{"compound": "(100) HfZrO₄ surface", "space_group": "I4̄m2", "system": "8.1 Å thick film", "method": "DFT (PBE)", "ionisation energy [eV]": 6.72}
{"compound": "(112̄0) Na₆SbBi surface", "space_group": "P6̄m2", "system": "13.6 Å thick film", "method": "DFT (PBE)", "ionisation energy [eV]": 3.52}
{"compound": "SnSi3", "space_group": "Pmn21", "system": "(100) surface, 4.0 Å film, hydrogen-capped", "method": "HSE06@PBE", "ionisation energy [eV]": 5.40}
{"compound": "(110) GaSc₄N₅ surface", "space_group": "C2/m", "system": "11.9 Å thick film", "method": "DFT (PBE)", "ionisation energy [eV]": 3.51}
{"compound": "BSbO4", "space_group": "I41/amd", "system": "(110) surface, 4.4 Å film", "method": "DFT-LDA", "ionisation energy [eV]": 8.31}
{"compound": "(001) α-cristobalite silica surface", "space_group": "P4₁2₁2", "system": "7.1 Å thick film", "method": "TPSS", "ionisation energy [eV]": 8.08, "measured": "SiO2 (amorphous): ionisation energy 9.4 eV"}
{"compound": "Hf₂PS₂Cl", "space_group": "Pm", "system": "sheet, 4-layer-thick film", "method": "optB86b-vdW", "remark": "doubtful", "ionisation energy [eV]": 5.51}
{"compound": "(010) In₂Cu₃ScO₆ surface", "space_group": "C2/m", "system": "9.8 Å thick film", "method": "HSE06 hybrid DFT", "ionisation energy [eV]": 4.90}
{"compound": "(110) cubic aluminum antimonide surface", "system": "19.8 Å thick film", "method": "PW91", "ionisation energy [eV]": 4.82, "measured": "ionisation energy 5.22 eV ((110) face)"}
{"compound": "(112̄0) ZnMgO₂ surface", "space_group": "R3m", "system": "9.8 Å thick film", "method": "r2SCAN meta-GGA", "ionisation energy [eV]": 5.77}
{"compound": "(100) WTiO₅ surface", "space_group": "Pmn2₁", "system": "5.7 Å thick film", "method": "WC", "ionisation energy [eV]": 6.98}
{"compound": "(0001) β-silicon nitride surface", "space_group": "P6₃/m", "system": "5.8 Å thick film", "method": "r2SCAN meta-GGA", "ionisation energy [eV]": 6.44}